Within DFT (PBEsol), Cr3Fe3Ga2 [Pmmm] (remark: doubtful) is found to have a density of 8.266 g/cm³, a mean distance to the nearest neighbour of 2.447 Å, a lattice constant a of 3.079 Å, a lattice constant b of 3.930 Å, a lattice constant c of 7.685 Å and a mean distance from the Cr site to its 12 nearest neighbours of 2.565 Å.
Within DFT (PBEsol), pyrite-type platinum(IV) oxide ((111) biaxial strain, ε = +2.4%) is found to have a calculated band gap of 0.00 eV. In experiments on PtO2 (P-3m1), the band gap is 1.8 eV (nanostructure, quoted from Jin et al.).
MoPSb [Cmc21] was studied in DFT (r2SCAN), where its lattice constant a equals 3.274 Å, its lattice constant b equals 12.04 Å, its lattice constant c equals 5.464 Å, its density equals 7.670 g/cm³, its mean distance to the nearest neighbour equals 2.506 Å and its shortest distance from Sb to its first shell of neighbours equals 2.521 Å.
trigonal IrCo<sub>5</sub>Ni<sub>4</sub> [P3m1] (P = 5 GPa) was studied in DFT (PBEsol), where its density of states within about 0.2 eV of the Fermi level equals 1.150 states/eV per atom, its spin polarisation near the Fermi level equals -48.25 % and its largest spin moment on one atom equals 1.667 μB.
Within MN15, LiS [P63/mmc] is found to have a calculated smallest direct gap of 4.452 eV.
monoclinic C<sub>2</sub>H<sub>12</sub>F<sub>6</sub>N<sub>6</sub>Ti [C2/m] ((001) biaxial strain, ε = +1.2%) was studied in SevenNet-0+D3(BJ) (machine-learned potential), where its energy relative to the unstrained cell equals 0.621 meV/atom and its mean in-plane stress, positive in tension equals 0.831 GPa.
rhombohedral Sr<sub>2</sub>RhAl [R3m] was studied in hybrid DFT (HSE06) (remark: without LO-TO splitting), where its highest zone-center phonon frequency equals 314 cm-1.
C12H12Br2Cl2AuN2 [P-1] (uniaxially strained by +1.2% along [100]) was studied in r2SCAN+rVV10, where its volume equals 12.2 Å³/atom.
Within PET-OMat-S (machine-learned potential), hexagonal NiZn<sub>2</sub>Ga [P6<sub>3</sub>/mmc] is found to have a formation energy of -0.22 eV/atom.
CaOsF6 [R-3m] was studied in PBEsol+SOC, where its net magnetic moment equals 0.18 μB/atom.
Within r2SCAN+rVV10, trigonal Pb<sub>2</sub>Bi<sub>2</sub>S<sub>3</sub>Po<sub>2</sub> [P-3m1] is found to have a mean electron effective mass of 0.09 m_e.
Within optPBE-vdW, C11H20N2O3 [P1] (remark: doubtful) is found to have a mean electron effective mass of 6.39 m_e.
orthorhombic Pd<sub>3</sub>S [Cmcm] (ε_[100] = +3%, uniaxial) was studied in hybrid DFT (HSE06), where its calculated band gap equals 0.00 eV.
tetragonal Li<sub>2</sub>AlH<sub>5</sub> [P4/mmm] was studied in DFT (PBEsol) (remark: without LO-TO splitting), where its highest zone-center phonon frequency equals 2295 cm-1.
Within rev-vdW-DF2, Sb2SSeTe [C2/m] is found to have a lowest optical phonon at the zone centre (negative if imaginary) of 46.37 cm⁻¹.
Within vdW-DF, tetragonal Zr<sub>5</sub>Ir<sub>4</sub>Co [P4/mmm] is found to have a calculated band gap of 0.00 eV.
Within MACE-MPA-0 (machine-learned potential), orthorhombic AgCd<sub>2</sub>GaO<sub>4</sub> [Ama2] is found to have a shear modulus (Hill average) of 16.90 GPa, a Young's modulus (Hill average) of 47.80 GPa, a highest zone-centre vibration of the computed cell of 577.5 cm⁻¹, an energy relative to the I-42m order of 42.31 meV/atom, a Poisson's ratio (Hill average) of 0.414 and a longitudinal speed of sound in a polycrystal of 4.313 km/s.
cubic Rb<sub>2</sub>MgMnF<sub>6</sub> [Fm-3m] (FM spin arrangement) was studied in DFT (r2SCAN) (remark: doubtful), where its hole mass (harmonic mean over directions) equals 6.828 m_e.
Within PET-OMat-S (machine-learned potential), monoclinic Sn<sub>3</sub>Ge<sub>4</sub>SeTe<sub>6</sub> [C2/m] is found to have a lowest optical phonon at the zone centre (negative if imaginary) of -86.55 cm⁻¹.
rhombohedral In<sub>2</sub>Ga<sub>5</sub>P<sub>7</sub> [R3m] (ε_[0001] = +4.5%, uniaxial) was studied in GFN1-xTB (tight binding), where its energy relative to the unstrained cell equals 16.91 meV/atom and its uniaxial stress, positive in tension equals 5.131 GPa.
monoclinic C<sub>6</sub>H<sub>7</sub>N<sub>3</sub>OS [P2<sub>1</sub>/c] (P = 2 GPa) was studied in HSE06+D3, where its volume equals 9.3 Å³/atom. When C6H7N3OS (P21/c) at ambient pressure is measured, the volume is 9.96 Å³/atom (294 K, diffraction).
Within PBEsol+SOC, rhombohedral NpB<sub>2</sub>C [R-3m] (remark: doubtful) is found to have a net magnetic moment of 0.54 μB/atom.
rhombohedral Cd<sub>3</sub>BeSe<sub>4</sub> [R3m] was studied in BEEF-vdW, where its hole mass (harmonic mean over directions) equals 0.239 m_e.
trigonal Ti<sub>2</sub>RhCu<sub>3</sub>Al<sub>2</sub> [P3m1] was studied in DFT (r2SCAN), where its density of states within about 0.2 eV of the Fermi level equals 0.559 states/eV per atom.
cubic PrVO<sub>3</sub> [Pm-3m] was studied in PBEsol+U+SOC, where its net magnetic moment equals 0.05 μB/atom.
Li2SrGeSe4 [I-42m] was studied in DFT (r2SCAN), where its hole mass (harmonic mean over directions) equals 0.660 m_e and its median energy of the optical transitions equals 5.910 eV.
Within hybrid DFT (HSE06), Mg3Cd2HgSe6 [P3m1] is found to have a calculated smallest direct gap of 1.614 eV.
tetragonal MgFe<sub>2</sub>Pd<sub>9</sub> [P4/mmm] was studied in DFT (r2SCAN), where its calculated band gap equals 0.00 eV.
monoclinic Ga<sub>2</sub>Al<sub>4</sub>P<sub>5</sub>As [Cm] was studied in HSE06@PBE, where its calculated band gap equals 2.15 eV.
Within DFT (r2SCAN), tetragonal Mg<sub>2</sub>ZrRh<sub>4</sub>Ge [P4/mmm] is found to have a formation energy of -0.76 eV/atom.
monoclinic NpSi<sub>2</sub> (neptunium disilicide) [C2/c] was studied in DFT (r2SCAN), where its density of states within about 0.4 eV of the Fermi level equals 0.795 states/eV per atom and its largest spin moment on one atom equals 3.693 μB.
Within r2SCAN+SOC, WAl2 [P6422] is found to have a volume of 15.2 Å³/atom.